DFT (r2SCAN) gives BaIrNiAs2 (space group I-4m2, tetragonal) a formation energy per atom of -0.7 eV per atom.

hybrid DFT (HSE06) predicts that a neutral Ag-on-Ti antisite (site 1 of 2) in Ti3AgS6 (space group P-31c) (40-atom cell) has a DOS near EF (about ±0.4 eV) of 0.363 states/eV per atom.

MS1 predicts that the (001) surface of Mg2GeSi2O8 (space group C2/m, monoclinic) (slab thickness = 22.9 Å) (remark: doubtful: it includes the strain energy of another functional's geometry) has a surface energy σ of 1.6 J m-2.

MACE-MPA-0 (machine-learned potential) predicts that neutral interstitial C (C_{i}) in Hf4Nb2Al3C3 (space group C2/c, monoclinic) (24-atom cell, chemical potentials of the pure elements) (remark: doubtful: the cell, or its vacuum, may be too small for this result) has a ΔEf of 0.7 eV.

DFT (r2SCAN) gives NiSi (space group Pmmn, orthorhombic) a lattice parameter a of 2.948 Å, a b of 3.284 Å and a c-axis length of 4.671 Å. Measurements on it find a = 3.021 Å (synchrotron powder XRD, on the paper's own axes).

DFT (r2SCAN) gives a neutral vacant Be site (Va_{Be}) (10-fold site) in Be12Mo (space group I4/mmm, tetragonal) (52 atoms per supercell) an average outward breathing displacement of the defect's nearest neighbours of -0.027 Å and a maximum host-atom displacement of 0.057 Å.

DFT (r2SCAN) gives the (110) surface of TaV2Mn3 (space group P4/mmm, tetragonal) (slab thickness = 8.2 Å) (remark: doubtful) a net magnetic moment μ of 0.4 μB per atom.

PET-MAD-S 1.6+D3(BJ) (machine-learned potential) gives Bi4SeS2Te3 (space group Pm, monoclinic) a formation energy per atom of -0.4 eV per atom.

DFT (r2SCAN) gives a slab model of the (100) surface of Sc3SiSe (thickness: approx. 15 Å, indexing: ordered cell) a DOS near EF (about ±0.2 eV) of 0.897 states/eV per atom.

rev-vdW-DF2 gives a neutral S interstitial in Hf3S4Se2 (space group P31m) (27-atom cell, from the pure elements) (remark: doubtful: it includes the strain energy of another functional's geometry) a ΔEf of 1.3 eV.

mBEEF gives a neutral vacant Y site (Va_{Y}) (14-fold site) in Y4AuAl3 (space group P4/mmm, tetragonal) (32 atoms per supercell) a DOS near EF (about ±0.4 eV) of 0.477 states/eV per atom.

DFT (PBEsol) predicts that BeZnS2 (space group Pna21, orthorhombic) has a calculated largest Eg near the Fermi energy of 3.432 eV and a calculated HOMO-LUMO gap of 3.432 eV.